trigonal O49 Zr27 (P3m1) by DFT-r2SCAN => lattice constant a 3.579 Å, unit-cell edge length c 79.58 Å, crystallographic density Dx 6.108 g/cm³, mean nearest-neighbor separation 2.177 Å, minimum first-shell coordination distance d_min of O 2.081 Å, longest O–X distance (X = first-shell neighbor) 2.599 Å
rhombohedral F2 La2 O1 Se1 (R-3m) by DFT-r2SCAN => electron effective mass m* 1.43 m_0
Ba2IrO6 (Fm-3m) by WC => computed energy band gap 0.00 eV
TaW3Cu2 (Cmmm), +1.5% uniaxial strain along [010] by r²SCAN+SOC => computed energy band gap 0.00 eV
triclinic Bi1 La1 Na2 S4 (P-1) by DFT-PBEsol => electron effective mass m* 0.90 m_0
cubic CaSiO3 perovskite (Pm-3m), (001) plane strained biaxially by -1.5% by DFT-HSE06 (remark: doubtful) => harmonic mean of the directional hole effective masses 0.868 m_0
tetragonal O3 Pb1 V1 (P4/mmm) by OFR2 => average volume per atom 11.4 Å3/atom [experimental value: O3 Pb1 V1 (P4mm): volume 13.49 Å³/atom (293 K, diffraction)]
orthorhombic Mo1 O8 Ta2 (Cmm2), [010]–[001] shear strain: +6.75% by SCAN (remark: doubtful: the cells may differ in a second way, such as a distortion that only some of them made, so their differences needn't come from the stated change) => electron effective mass m* 1.80 m_0
monoclinic Ba5 Mg1 S1 Te5 (Cm) by r²SCANh => computed direct band gap 2.738 eV
monoclinic Co3 Cu1 Ni4 (P2/m) by PBEsol+DMFT => largest long-lived d-shell local moment in the paramagnetic state 1.137 Bohr magnetons, largest equal-time local magnetic moment of any d shell 1.697 Bohr magnetons, mass enhancement m*/m 2.636
InCdCrBr6 (P312) by DFT-PBEsol (remark: doubtful) => harmonic mean of the directional hole effective masses 0.501 m_0
tetragonal Ba4 Cd1 Mg3 (P4/mmm) by AM05 => computed energy band gap 0.00 eV
rhombohedral Se (R-3), under an applied pressure of 1.5 GPa by HSE06+D3 => average volume per atom 25.9 Å3/atom [experimental value: Se (R-3) at ambient pressure: volume 27.51 Å³/atom (diffraction)]
BaPt4O8 (R-3m) by DFT-PBEsol (remark: doubtful: a missing or small moment may come from starting with too little spin, or none) => DOS within ~0.4 eV of EF 0.709 states/eV per atom
orthorhombic Nb1 Sn2 (Fddd) by SevenNet-0 (machine-learned potential) => average volume per atom 22.8 Å3/atom [experimental value: volume 22.19 Å³/atom (diffraction)]
HfZr4N5 (I4/mmm), +2.4% biaxial strain in the (001) plane, other dimensions held by PET-MAD-S 1.6 (machine-learned potential) => strain energy per atom 22.19 meV/atom, half-trace of the in-plane stress tensor (compression negative) 11.57 GPa